Computed values

compound	symmetry	system	theory	remark	result	observed
w-Al<sub>0.75</sub>Sc<sub>0.25</sub>N:(Si,C) with Si substituting 4.17% of cations and C substituting 4.17% of anions	-	unstressed, disorder represented by a single Al<sub>34</sub>Sc<sub>12</sub>Si<sub>2</sub>C<sub>2</sub>N<sub>46</sub> quasirandom cell	r2SCAN	not checked against measurements	cell length a 3.225 Å; lattice constant c 5.001 Å	-
orthorhombic Pca2₁ HfO<sub>2</sub>	-	(101) thin film under +3% biaxial strain	r2SCAN	not checked against measurements	cell length a 5.278 Å; b 5.181 Å; lattice constant c 5.066 Å	-
CuGaHf	P6<sub>3</sub>/mmc, no. 194	-	r2SCAN	the lattice has imaginary phonons at 295 K in one or more functionals	cell length a 4.192 Å; lattice parameter c 6.296 Å	-
Y2Rh3Ge	R-3m	-	PBEsol	-	cell length a 5.514 Å; lattice parameter c 11.7944 Å	a = 5.552, c = 11.82 Å (X-ray diffraction)
GaN:Y (4.17 cat%), layered hexagonal structure with the layers fixed flat	-	unstressed, disorder represented by a single Ga<sub>46</sub>Y<sub>2</sub>N<sub>48</sub> quasirandom cell	r2SCAN+rVV10	not checked against measurements	cell length a 3.332 Å; lattice constant c 4.705 Å	-
wurtzite Al<sub>0.67</sub>Sc<sub>0.33</sub>N co-doped with Ca (8.33% of cation sites) and Hf (8.33% of cation sites)	-	unstressed, disorder represented by a single Al<sub>24</sub>Sc<sub>16</sub>Hf<sub>4</sub>Ca<sub>4</sub>N<sub>48</sub> quasirandom cell	LDA	not checked against measurements	cell length a 3.402 Å; lattice constant c 4.727 Å	-
wurtzite Al0.67Sc0.33N with Be on 8.33% of the cation sites and O on 8.33% of the anion sites	-	stress-free, one quasi-random Al28Sc16Be4N44O4 cell	r2SCAN+rVV10	not checked against measurements	cell length a 3.255 Å; lattice constant c 4.948 Å	-
cadmium-doped wurtzite ZnO (8.33% of cation sites)	-	unstressed, disorder represented by a single Zn<sub>44</sub>Cd<sub>4</sub>O<sub>48</sub> quasirandom cell	r2SCAN	not checked against measurements	cell length a 3.267 Å; lattice constant c 5.249 Å	-